DFT results

crystal, symmetry, case, measured, functional, remark, result
LiMgH3, "R3c, No. 161", -, -, M08-SO, -, calculated VBM–CBM gap 7.7 eV
Y2IrSi, "Amm2, No. 38", uniaxial strain ε = +2% along [001], -, HSE06 hybrid DFT, -, calculated VBM–CBM gap 0.0 eV
Hf3VN4, "P-6m2, No. 187", -, -, MACE-MPA-0 (machine-learned potential), -, Hill shear modulus 133.9 GPa; VRH-averaged elastic modulus E 338.7 GPa; elastic constant C11 433.9 GPa; elastic constant C12 142.3 GPa; elastic constant C13 130.4 GPa; elastic constant C33 487.1 GPa
ordered MgSi0.5Ge0.5O3, "C2/m, No. 12", -, -, GGA-PBEsol, -, ε_s 17
ordered Mg0.4Cd0.2Zn0.4O, "R-3m, No. 166", -, -, HSE06 hybrid DFT, -, calculated smallest direct gap 3.185 eV
ordered Ba0.75Sr0.25CuSb, "C2/m, No. 12", -, -, rev-vdW-DF2, doubtful: it includes the strain energy of another functional's geometry, "E_mix (ref. BaCuSb and SrCuSb, both P63/mmc) 4.717 meV per atom"
Pd2Sn3, P-3m1, on the lattice of Pd2Ga3, -, r2SCAN meta-GGA, -, calculated VBM–CBM gap 0.0 eV
SnPbGe2Te6, "P312, No. 149", -0.5% (0001) biaxial strain, -, r²SCAN+rVV10, without LO-TO splitting, top zone-centre optical mode 272 cm⁻¹
Sc3AlN4, C2/m, +1.5% biaxial strain in the (001) plane, -, GGA-PBEsol, -, calculated smallest direct gap 1.177 eV
MgMn2Hg2Te5, "Imm2, No. 44", -, -, r²SCAN50, not the ground state, average volume per atom 33 Å3/atom
GaTaO4, "C2/m, No. 12", -, -, GGA-PBEsol, -, Hill shear modulus 66.48 GPa; VRH-averaged elastic modulus E 178.5 GPa; ω_max(Γ) of the simulation cell 921.6 cm⁻¹; Poisson's ratio (Hill) 0.342; polycrystalline longitudinal sound velocity 6.299 km s⁻¹; polycrystalline transverse sound velocity 3.084 km s⁻¹
chalcopyrite CuBSe2, I-42d, -3% uniaxial strain along [110], -, r2SCAN meta-GGA, -, strain averaged over the two transverse directions 0.784 %
MgZn2Al2O6, "R3m, No. 160", -, -, GGA-PBEsol, -, elastic constant C13 106.5 GPa; elastic constant C33 313.2 GPa; elastic constant C44 49.77 GPa; Poisson's ratio (Hill) 0.354; polycrystalline longitudinal sound velocity 7.461 km s⁻¹; polycrystalline transverse sound velocity 3.551 km s⁻¹
half-Heusler ScAuSn, -, pressurized to 2 GPa, ScAuSn (F-43m) at ambient pressure: volume 22.04 Å³/atom (diffraction), HSE06 hybrid DFT, -, average volume per atom 22 Å3/atom
SrCaPt3Zn, R3m, -, -, PET-MAD-S 1.6 (machine-learned potential), -, "ω_max(Γ) of the simulation cell 236.3 cm⁻¹; E_mix (ref. Ca2Pt3Zn and Sr2Pt3Zn, both R-3m) 10.31 meV per atom"
TaAgPtZn, "I-4m2, No. 119", same cell size and shape as TaRhPtZn, -, optB86b-vdW, -, density of states within about 0.2 eV of the Fermi energy 0.376 states/eV per atom; average v_F 2.885 10⁵ m/s